DFT results

wurtzite CdS (space group P6_3mc, No. 186), uniaxially strained by +2% along [0001] / B3PW91 / calculated VBM–CBM gap: 2.4 eV [observed: unstrained CdS (wurtzite, P63mc): band gap = 2.42 eV (at Γ)]
TaN (space group P-62m, No. 189) / DFT-HSE06 / calculated VBM–CBM gap: 0.0 eV [observed: band gap = 0 eV (ε, hexagonal, a metal, no gap)]
Cs2AgBr (space group P4/mmm, No. 123), in the unit cell of Cs2AgI / DFT-HSE06 / calculated VBM–CBM gap: 1.0 eV
gamma-TeO2 / N12 / calculated VBM–CBM gap: 3.1 eV [observed: TeO2 (P43212): band gap = 3.69 eV (powder, 295 K, diffuse reflectance)]
ZnWN2 (space group P6_3/mmc, No. 194), (10-10)-plane biaxial strain: -1.5% / MN12-SX / calculated VBM–CBM gap: 1.1 eV
CsRbCaCl4 (space group I4mm, No. 107), (001)-plane biaxial strain: +1.2% / r²SCANh+SOC / calculated VBM–CBM gap: 6.3 eV
Ca3MgF8 (space group Immm) / DD-RSH-CAM / calculated VBM–CBM gap: 13.5 eV
BaSr2Tl3S3Cl3 (space group Cm, No. 8), (001)-plane biaxial strain: -2% / M06-2X / calculated VBM–CBM gap: 5.5 eV